ordered Cd0.5Zn0.5O (P3m1)
functional: revPBE
volume: 15 A^3/atom

Ta3Nb5 (Pmmm)
functional: DFT-PBEsol
volume: 18 A^3/atom

GeSn2 (P-3m1), external pressure of 1.5 GPa
functional: DFT-PBE
volume: 31 A^3/atom

gadolinium rhodium telluride Gd6Rh4Te15 (C2/m)
functional: PBE+U
volume: 28 A^3/atom

Cd6Hg2MgZnTe10 (Pm), -2% biaxial strain in the (001) plane
functional: DFT-PBE
volume: 35 A^3/atom

Li6O2ClBr (P4/mmm), +2.4% uniaxial strain along [001]
functional: MACE-MPA-0 (machine-learned potential)
volume: 13 A^3/atom

ordered Ge0.75Si0.25 (Cm), (001)-plane biaxial strain: +1.5%
functional: GFN1-xTB (tight binding)
volume: 24 A^3/atom

Nb2CN (R-3m), (10-10)-plane biaxial strain: +0.75%
functional: DFT-PBEsol
volume: 11 A^3/atom

InGaTe2 (P4/mmm)
functional: DFT-PBEsol
volume: 27 A^3/atom

rubidium lithium strontium selenide RbLi2SrSe4 (I4mm)
functional: DFT (LDA)
volume: 23 A^3/atom

indium scandium aluminum oxide In2ScAlO6 (Cm), -3% axial strain in the [100] direction
functional: PET-OMat-S+D3(BJ) (machine-learned potential)
volume: 12 A^3/atom

barium titanium tantalum oxide Ba2TiTaO6 (P4/mmm)
functional: MACE-MPA-0 (machine-learned potential)
volume: 14 A^3/atom

zinc gallium oxide Zn4Ga2O7 (P6_3/mmc), +1.5% axial strain in the [11-20] direction
functional: DFT-PBEsol
volume: 11 A^3/atom

ordered NiSi0.75Ge0.25 (Pm), (001)-plane biaxial strain: -1.5%
functional: DFT-PBE
volume: 12 A^3/atom

In2SeS (Pm), -3% uniaxial strain along [100]
functional: PBE+D3(BJ)
volume: 27 A^3/atom

beta-antimony tritelluride (C2/m)
functional: PBE+D3(BJ)
volume: 31 A^3/atom
observed: Sb2Te3 (R-3m): volume = 31.24 Å³/atom (diffraction)

Sn3Sb4 (I-43d), at 3 GPa
functional: SevenNet-l3i5 (machine-learned potential)
volume: 27 A^3/atom

Ti8C5 (R-3m)
functional: DFT (LDA)
volume: 12 A^3/atom

MgZnSiO4 (Imma)
functional: rigid-ion Morse (force field)
volume: 10 A^3/atom

ordered Sr0.5Ca0.5F2 (R-3m)
functional: DFT-PBE
volume: 15 A^3/atom

lutetium niobium sulfide LuNbS4 (I-4m2), external pressure of 3 GPa
functional: MACE-MPA-0 (machine-learned potential)
volume: 22 A^3/atom

ordered WS1.5Se0.5 (Pmn2_1)
functional: PBE+D3(BJ)
volume: 18 A^3/atom

strontium hafnium titanium oxide Sr2HfTiO6 (P4/mmm), external pressure of 3 GPa
functional: DFT-PBEsol
volume: 13 A^3/atom

B8N7P (Cm)
functional: GFN1-xTB (tight binding)
volume: 7 A^3/atom

InAlB2N4 (R3m)
functional: DFT-PBE
volume: 9 A^3/atom

ordered GaAs0.625Sb0.375 (Cm)
functional: vdW-DF-cx
volume: 26 A^3/atom

barium nickel vanadium oxide Ba5Ni2V3O14 (P-3m1)
functional: PBE+U
volume: 15 A^3/atom

titanium ruthenium aluminum carbide Ti5RuAlC3 (R3m), +3% axial strain in the [0001] direction
functional: DFT (LDA)
volume: 12 A^3/atom

monoclinic RhBi2, (001)-plane biaxial strain: -1.5%
functional: DFT-r2SCAN
volume: 24 A^3/atom
observed: unstrained RhBi2 (P21/c): volume = 24.14 Å³/atom (diffraction)

barium tantalum tin oxide Ba2TaSnO6 (P4/mmm), (100)-plane biaxial strain: -1.2%
functional: DFT-PBEsol
volume: 14 A^3/atom

ordered W0.8Mo0.2 (Fmmm)
functional: EAM (force field)
volume: 16 A^3/atom

iron cobalt nickel boride FeCo2NiB4 (Pm), +1% axial strain in the [010] direction
functional: PET-OMat-S (machine-learned potential)
volume: 8 A^3/atom